DFT results

Compound  Symmetry  Case  Theory  Remark  Result  expt.
(11-20)-oriented hexagonal TaW2N3 surface  P-6m2  7.3 Å thick film  DFT (PBE)  -  mean nearest-neighbour (NN) spacing 2.125 angstrom; film thickness measured between the outermost atomic centers 5.715 angstrom; separation of the closest pair of atoms 2.048 angstrom  -
monoclinic Ga5AlPAs5  Pm  Fe-for-Ga substitution (site 1 of 5), 1-in-10 replacement  DFT (PBE)  doubtful: the moment doesn't fit the electron count, so bands are partly filled on this k-mesh  total magnetization of the cell 3.147 μ_B; largest atomic spin magnetic moment 2.706 μ_B  -
triclinic ZrTi2Si3O12  P1  -  DFT (PBEsol)  -  formation energy -2.98 eV atom⁻¹  -
(100)-oriented monoclinic ZrTa4C5 surface  C2/m  9.1 Å thick film  DFT (PBEsol)  -  work function 4.46 eV  Ta0.8Zr0.2C (alloy): work function = 4.01 eV (polycrystal, 1800 K, effective work function for A = 120 A/cm2/K2, vacuum hot-pressed, thermionic emission)
monoclinic nickel(II) chromate  C2/m  -  PBE+D3(BJ)  -  atomic volume 10.5 Å^3/atom  NiCrO4 (Cmcm): volume = 11.57 Å³/atom (diffraction)
beta-gallium monosulfide  P63/mmc  2D form, thickness 1 layer  HSE06 hybrid DFT  -  calculated minimum direct band gap 3.716 eV  bulk GaS (hexagonal, P63/mmc): smallest direct gap = 3.05 eV
trigonal FeCo2Si6  P-3m1  -  PET-OMat-S (machine-learned potential)  -  G_H 68.89 GPa; Young's modulus (Voigt–Reuss–Hill average) 178.1 GPa; elastic constant C11 243.1 GPa; elastic constant C12 95.33 GPa; elastic constant C13 89.42 GPa; elastic constant C33 253.2 GPa  -
boron nitride  -  Sn-for-B substitution in a sheet, 1-in-16 replacement  DFT (PBEsol)  doubtful  ionization potential (IP) 5.35 eV  -
ordered Sn0.5Ge0.5Te0.75Se0.25  -  2D form  r²SCAN+rVV10  doubtful  ionization potential (IP) 4.56 eV  -
(100)-oriented orthorhombic ordered Ge0.5Si0.5O2 surface  Cmmm  12.3 Å thick film  HSE06@PBE  -  calculated minimum direct band gap 4.465 eV  -
rhombohedral AgCu7O4  R-3m  neutral missing Cu atom (site 3 of 3), relative to the pure elements, supercell of 24 atoms  DFT (PBEsol)  -  E_f 0.54 eV  -
orthorhombic ordered In0.2Ga0.6Al0.2Sb  Imm2  -  DFT (PBE)  -  calculated gap between the highest occupied and lowest unoccupied levels 0.000 eV  -
NaFeAs  P4/nmm  (100) surface, 3.9 Å film  DFT (PBE)  doubtful  surface energy σ 0.67 J m⁻²  -
(100)-oriented tetragonal ordered Al0.5Ga0.5N surface  P-4m2  11.0 Å thick film  PBE0  -  calculated energy gap 4.02 eV  -
(11-20)-oriented trigonal ordered Mg0.5Zn0.5Se surface  P3m1  6.1 Å thick film  DFT (PBEsol)  -  mean nearest-neighbour (NN) spacing 2.432 angstrom; film thickness measured between the outermost atomic centers 4.488 angstrom; separation of the closest pair of atoms 2.365 angstrom  -
(001)-oriented orthorhombic Ba2CuO3 surface  Immm  12.9 Å thick film  DFT (PBEsol)  -  surface energy σ 0.43 J m⁻²  -